wurtzite HgSe by PBE → incompressibility 42 GPa [measured: HgSe (zincblende, F-43m): bulk modulus 50 GPa]
B₄EuIr₄ (P4₂/n) by PBE+U → total magnetic moment per atom 0.77 Bohr magnetons per atom
AgAl (Cmmm), under 2.5 GPa pressure by r2SCAN+D3(BJ) → electronic density of states near the Fermi level (within about 0.2 eV) 0.243 states/eV per atom, avg. Fermi velocity v_F 10.80 10⁵ m/s
NiSi2 (Fm-3m) by PBE → V/N 13.5 Å^3/atom [measured: volume 13.17 Å³/atom (diffraction)]
K2NiF4-type O₄RuSr₂, (001) biaxial strain, ε = -0.75% by PBEsol → calculated E_g 0.00 eV
Ga₂InLuO₆ (P3̄m1) by SevenNet-l3i5 (machine-learned potential) (remark: without LO-TO splitting) → highest Γ-point phonon frequency 641 cm⁻¹
HgTe₂Zn (P3m1) by LDA (remark: doubtful: the gap is so narrow that the bands may be crossed or inverted) → calculated E_g 0.14 eV
Fe₃GaP (Pm3̄m) by PET-OMat-S (machine-learned potential) → heat of formation 0.20 eV/atom
GeSi₁₀Sn₅ (P2) by GFN1-xTB (tight binding) → incompressibility 66 GPa
NbTi3C2Si2 (Pmm2), -0.5% biaxial strain in the (010) plane by optB88-vdW → calculated E_g 0.00 eV
W4SSe6Te (Cm), -2.25% biaxial strain in the (100) plane, other dimensions held by rev-vdW-DF2 (remark: doubtful) → average electron effective mass 0.43 m_e
As₂Cl₂MnMo (Cm) by rev-vdW-DF2 → total magnetic moment per atom 0.42 Bohr magnetons per atom
CsCl-type LiPd (Pm3̄m), (001) biaxial strain, ε = +1% by PET-OMAD-S (machine-learned potential) (remark: without LO-TO splitting) → highest Γ-point phonon frequency 387 cm⁻¹
FeS₄Ta (P6̄m2), ε_biax = +4.5% in the (0001) plane, all other strains zero by WC → electronic density of states near the Fermi level (within about 0.2 eV) 0.701 states/eV per atom, DOS spin polarization near E_F -22.47 %, max. atomic spin moment m_s 1.750 μ_B
ZrCrN2 (P4/mmm) by PBE → heat of formation -1.15 eV/atom
Cd4HgTe5 (Imm2) by PBEsol → lowest q = 0 optical phonon frequency ν_opt (minus sign if imaginary) 22.70 cm⁻¹
NbO₄Y (P2₁/c), (100) biaxial strain, ε = -0.5% by LDA (remark: doubtful) → average electron effective mass 0.62 m_e
NiRu (P3m1) by PBE → ρ_0λ along c 8.357 10⁻¹⁶ Ω m²
Cr₂P₄TaW (Amm2) by PBEsol → V/N 13.5 Å^3/atom
ClPZn₂ (P3m1), (0001) biaxial strain, ε = +0.75% by PBE+D3(BJ) → a-axis length 3.980 Å, cell length c 6.483 Å, density 3.682 g/cm3, average distance from each atom to its closest neighbor 2.342 Å, shortest P–neighbor distance in the first coordination shell 2.251 Å, d_max from P to its first coordination shell 2.305 Å
As₂B₃Sb (P3m1), under uniaxial strain of -0.8% in the [0001] direction by PBEsol → V/N 15.0 Å^3/atom
Co₃Ni₃Pd₄ (Cm), under uniaxial strain of -1.6% in the [100] direction by PBEsol → a-axis length 15.56 Å, lattice parameter b 2.630 Å, cell length c 6.157 Å, density 10.57 g/cm3, average distance from each atom to its closest neighbor 2.481 Å, shortest Ni–neighbor distance in the first coordination shell 2.406 Å
Ca2SnTiO6 (Pmm2) by rigid-ion Morse (force field) (remark: doubtful) → incompressibility 167 GPa
Cd₂HgMgTe₄ (Pm), +3.38% [010]/[100] shear strain by PBEsol → calculated E_g^dir 0.717 eV
trigonal Te (P3₁21), (0001) biaxial strain, ε = +1% by PBEsol (remark: doubtful: the gap is so narrow that the bands may be crossed or inverted) → calculated E_g 0.02 eV [measured: unstrained Te (P3121): band gap 0.32 eV (298 K)]
Co₃Fe₈Ni (Pm3̄m) by PET-OMat-S (machine-learned potential) (remark: without LO-TO splitting) → highest Γ-point phonon frequency 284 cm⁻¹
TiSnAs2Te2 (Imm2) by optB88-vdW (remark: doubtful: it includes the strain energy of another functional's geometry) → heat of formation -0.26 eV/atom
Cd3MgS2Se2 (Cmm2) by PBEsol+SOC → average electron effective mass 0.12 m_e
Mo₃S₈W (P6̄m2), (0001) biaxial strain, ε = -2.4% by GFN1-xTB (tight binding) (remark: doubtful: it relaxed to a cell whose proportions differ from the given one's by over 8%; without LO-TO splitting) → highest Γ-point phonon frequency 460 cm⁻¹
Hg₃Se₂Te (P3̄m1), fixed Pb₃Se₂Te cell by PBEsol → calculated E_g 0.00 eV
BaO₆SrTi₂ (Amm2) by PBE → calculated E_g^dir 2.404 eV [measured: BaO6SrTi2 (alloy, Pm-3m): smallest direct gap 3.96 eV (film, optical transmittance)]
HfO₄Zr (P2₁/c), (001) biaxial strain, ε = -1.5% by CHGNet 0.3.0 (machine-learned potential) → E(ε) − E(0) 5.000 meV atom⁻¹, mean biaxial stress (tension positive) -4.021 GPa